DFT results

| Compound | Space group | System | Functional | Remark | Result | experiment |
|---|---|---|---|---|---|---|
| CdZnSe$_2$ | P$\bar{4}$m2, #115 | - | r2SCAN | - | mean atomic volume 26 Å3/atom | - |
| zinc blende GaBi | F$\bar{4}$3m, #216 | - | r2SCAN+rVV10 | - | mass density 7.34 g/cm3; decomposition energy (negative if stable) 5 meV per atom; cohesion energy 2.78 eV/atom; density of states at the Fermi energy 0.05 per eV per atom | - |
| AlHf4N3 | P63/mmc | dilute In solute | r2SCAN | - | ΔH$_{sol}$(In) -0.31 eV; heat of solution of indium at its solubility limit -0.03 eV; In-induced volume change per dopant atom 3.9 Å^3 | - |
| KSnAs(11$\bar{2}$0) surface | P6$_3$mc, #186 | - | r2SCAN+rVV10 | - | surface formation energy 0.6 J m-2 | - |
| Sc2TiN3 | I4/mmm | (110) surface | r2SCAN+rVV10 | - | workfunction 2.5 eV | - |
| In$_5$SnSb$_3$Te | C222$_1$, #20 | - | HSE06 | - | calculated VBM–CBM gap 0.3 eV | - |
| Ce$_2$Y$_2$O$_7$ | Fd$\bar{3}$m, #227 | - | G0W0@r2SCAN (with r2SCAN's spin-orbit coupling added) | - | calculated direct bandgap E$_g$,dir (G0W0 with SOC) 3.24 eV; calculated offset of the smallest direct gap above the band gap in G0W0 with SOC 0.16 eV | - |
| Na2AgSb | Cmcm | (100) surface | band alignment in G0W0 (on r2SCAN's bands) | about 0.6 eV less on a face of like energy | G0W0 conduction band offset relative to InP for the most stable surface 2.36 eV | - |
| Fe3Al2Si4 | Cmcm | - | r2SCANh | - | mean atomic volume 12 Å3/atom | volume = 12.81 Å³/atom (293 K, diffraction) |
| Cu$_4$S$_3$I(11$\bar{2}$0) surface | P3m1, #156 | slab: large | the study of adsorption in HSE06+D4 (starting from r2SCAN+rVV10's structures) | - | E$_{ads}$ of CO (HSE06+D4) -0.68 eV | - |
| Au$_3$Sb(111) surface | Pmmn, #59 | - | r2SCAN | - | workfunction 4.8 eV | - |
| Ag$_2$CdSnTe$_3$S | Cm, #8 | - | QSGW | - | E$_g$^dir (QSGW) 1.01 eV | - |
| Na$_3$LiTeO$_5$ | P$\bar{1}$, #2 | - | r2SCAN+rVV10 | - | G 46 GPa; Young's modulus 112 GPa | - |
| Ga$_2$SbP | I$\bar{4}$2d, #122 | - | r2SCAN+rVV10 | - | elongation of the equilibrium crystal habit 1.04; flatness of the equilibrium crystal shape 1; proportion of the equilibrium particle surface occupied by the dominant facet type 54 %; weighted surface energy of the Wulff shape 0.84 J m-2; formation energy of a 5-nanometer particle -0.166 eV/atom; sphericity of the equilibrium crystal shape 0.939 | - |
| Hf6CN2 | P42/mnm | - | r2SCAN | - | weighted surface energy of the Wulff shape 2.33 J m-2; proportion of the equilibrium particle surface occupied by the dominant facet type 34 %; flatness of the equilibrium crystal shape 1; elongation of the equilibrium crystal habit 1.07; sphericity of the equilibrium crystal shape 0.96; formation energy of a 5-nanometer particle -0.863 eV/atom | - |
| Co14Au | P42/mnm | - | r2SCAN | - | net magnetization 1.8 Bohr magnetons per atom | - |
| HfTiRu$_2$ | Fm$\bar{3}$m, #225 | - | r2SCAN | - | net magnetization 0.0 Bohr magnetons per atom | - |
| GeSiON$_2$ | Cm, #8 | - | evGW0 | - | calculated VBM–CBM gap 6.4 eV | - |
| CoNi$_3$Ge$_4$(012) surface | P2$_1$/m, #11 | - | RPBE | - | hydrogen adsorption energy calculated with the RPBE functional -0.09 eV | - |
| PbZn15Ta8N24 | P1 | - | HSE06 | - | mean atomic volume 13 Å3/atom | - |
| Ag$_2$BeSnTe$_4$ | I$\bar{4}$2m, #121 | - | r2SCAN | - | net magnetization 0.0 Bohr magnetons per atom | - |
| LiTeBr$_4$ | P$\bar{1}$, #2 | - | r2SCAN+rVV10 | - | bulk modulus 13 GPa | - |
| HfV$_3$O$_9$ | P2$_1$/c, #14 | - | r2SCAN+U | - | mean atomic volume 14 Å3/atom | - |
| Ti$_5$NbC$_4$(100) surface | C2/m, #12 | - | r2SCAN | - | workfunction 3.5 eV | - |